First-principles data

* Cd2SSe in R-3m: SevenNet-0 (machine-learned potential) Voigt–Reuss–Hill shear modulus 23.21 GPa, isotropic Young's modulus in the Voigt–Reuss–Hill (VRH) scheme 62.32 GPa, elastic stiffness coefficient c11 97.87 GPa, elastic stiffness coefficient c12 51.46 GPa, elastic stiffness coefficient c13 48.50 GPa, elastic stiffness coefficient c33 101.8 GPa
* WVSi2 in Pmm2: r2SCAN+rVV10 (remark: doubtful) ⟨v_F⟩ 4.010 10⁵ m/s
* SSb2Te2 in #156, (0001) in-plane biaxial strain of -1.2%: PBE+D3(BJ) elastic strain energy 2.186 meV per atom, mean in-plane normal stress in the tension-positive convention -1.039 GPa
* Bi2GeSeTe3, sheet: PET-MAD-S 1.6 (machine-learned potential) formation enthalpy -0.24 eV atom⁻¹
* AlGeZn in #99: LDA atomic volume 16.8 Å3/atom
* RuTe2 in Pa-3: PBE atomic volume 22.5 Å3/atom; vs experiment: volume = 21.75 Å³/atom (diffraction)
* Mo2S4SeTeW, sheet, +1.5% in-plane biaxial strain: PBE (remark: doubtful) E_vac − E_VBM 5.12 eV
* Bi5Sb3 in #160: LDA atomic volume 32.1 Å3/atom
* AlAsO4 (aluminum orthoarsenate) in #82: PBEsol atomic volume 16.5 Å3/atom; vs experiment: AlAsO4 (P3121): volume = 13.63 Å³/atom (293 K, diffraction)
* Al2N3Sc in #156: LDA atomic volume 11.4 Å3/atom
* CdGePBi in R3m: PBE theoretical band gap 0.00 eV
* SnGeSi4 in P3m1, -0.75% uniaxial strain along [1-100]: GFN1-xTB (tight binding) atomic volume 23.8 Å3/atom